Computed values

L12 TaCo3 (Pm-3m), (1 1 1) facet, 8.3 Å thick film by PBEsol → mean density of states in a window of roughly ±0.2 eV centred on E_F 1.600 states/eV per atom
TaWO4 (P-6m2), Nb(Ta) defect, substitution level 1/4 by r2SCAN (remark: doubtful: it includes the strain energy of another functional's geometry) → substitution energy 0.10 eV
AuGaGeTe2Se2 (C2) by MACE-MPA-0 (machine-learned potential) → E_form -0.25 eV per atom
GaAl2P3 (P3m1), (11-20) facet, 7.7 Å thick film by revPBE → ionization potential (IP) 5.49 eV
TlGaSeTe (P-3m1), sheet, 2 monolayers by PBE+D3 → mean density of states in a window of roughly ±0.2 eV centred on E_F 0.112 states/eV per atom
Ga2Al3As2Sb2P (Cm) by HSE06 → calculated bandgap 1.09 eV
Mg2ZnO3 (P-3m1), Cd(Zn) defect, substitution level 1/6 by r2SCAN+D3(BJ)-ATM → calculated widest band gap in the vicinity of the Fermi level 2.519 eV, calculated energy of the lowest unoccupied state relative to the highest occupied state 2.519 eV
LiGaO2 (P4/mmm), (110) surface, 4.2 Å film by HSE06@PBE → E_vac − E_CBM 4.39 eV
MnZnTe2, (10-10) film, thickness of about 11 Å, with substitution of the outermost Te by S by PW91 → net magnetic moment μ 1.07 μ_B/atom
carbon (Fmmm), sheet, 4 monolayers by r2SCAN+rVV10 → workfunction 4.38 eV; vs experiment: C (graphene, P63/mmc): work function 4.5 eV (monolayer, UPS)
body-centered cubic tantalum metal by PBE → mean density of states in a window of roughly ±0.4 eV centred on E_F 1.312 states/eV per atom
Hf3ZrSe2S2Te4 (Cm) by rSCAN (remark: doubtful: it includes the strain energy of another functional's geometry) → energy relative to the composition-weighted average of Hf3ZrSe4Te4 and Hf3ZrS4Te4 in their Cm forms 0.386 meV/atom